Computed values

At the MACE-MPA-0 (machine-learned potential) level, C2 Hf2 N3 Ti3 (Imm2, no. 44) (+2% biaxial strain in (001), no Poisson relaxation) shows an energy relative to the unstrained cell of 17.08 meV/atom and a mean in-plane stress, positive in tension of 12.13 GPa.
At the DFT-PBEsol level, As5 Ga2 In4 P1 (P3m1, no. 156) (P = 4.5 GPa) (remark: doubtful: the gap is so narrow that the bands may be crossed or inverted) shows a calculated band gap of 0.1 eV.
At the DFT-PBEsol level, Co1 Ni1 Pt1 W1 (Pmmm, no. 47) shows a lattice constant a of 3.525 Å, a lattice constant b of 3.718 Å, a lattice constant c of 3.862 Å, a density of 16.29 g/cm³, a mean distance to the nearest neighbour of 2.562 Å and a shortest distance from W to its first shell of neighbours of 2.562 Å.
At the CHGNet 0.3.0 (machine-learned potential) level, TiSnO4 (R-3m) shows a volume of 10 Å³/atom.
Experiment gives Mg1 O2 Zn1 (alloy, P63mc) a band gap of 4.5 eV (film). At the HSE06@PBE level, Mg1 O2 Zn1 (Cmmm, no. 65) ((001)-plane biaxial strain: +0.8%) shows a calculated smallest direct gap of 3.688 eV.
According to HSE06@PBE, As3 B1 Ga2 (Imm2, no. 44) ((010)-plane biaxial strain: -1%) has a calculated smallest direct gap of 1.363 eV.
According to DFT-PBE, Co1 Mn1 Ni5 Pt1 (Pmmm, no. 47) has a net magnetic moment of 1.1 μB/atom.
According to Stillinger-Weber (force field), Cd3 S4 Zn1 (Cm, no. 8) (+3% [001] uniaxial strain) has an energy relative to the unstrained cell of 6.553 meV/atom and a uniaxial stress, positive in tension of 2.994 GPa.
At the DFT-PBEsol level, K2TaNbO6 (P4/mmm) (+3% shear strain between [110] and [001]) shows a calculated smallest direct gap of 1.964 eV.
At the DFT-PBEsol level, Bi1 Cu1 Li2 (Fm-3m, no. 225) shows a density of states within about 0.2 eV of the Fermi level of 0.324 states/eV per atom and a mean Fermi velocity of 7.619 10⁵ m/s.
According to DFT-PBE, Bi2 Hg1 Si1 (P3m1, no. 156) (P = 1.5 GPa) has a volume of 35 Å³/atom.
According to PET-OMat-S (machine-learned potential), PdPtNi2 (R-3m) has a lowest optical phonon at the zone centre (negative if imaginary) of 62.39 cm⁻¹.
At the DFT-PBEsol level, Co1 Fe4 Ni3 (P4mm, no. 99) ((100)-plane biaxial strain: -1.2%) shows a volume of 11 Å³/atom.
According to rev-vdW-DF2, titanium tetrachloride (TiCl4) (P2/c, no. 13) ((001)-plane biaxial strain: -2.4%) has an energy relative to the unstrained cell of 2.759 meV/atom and a mean in-plane stress, positive in tension of -0.646 GPa.
According to rev-vdW-DF2, C4 Ge1 Pb2 Si3 (R3m, no. 160) has a formation energy of 0.5 eV/atom.
At the DFT-r2SCAN level, Ge1 O4 Sn1 (P21, no. 4) shows a mean electron effective mass of 0.45 m_e.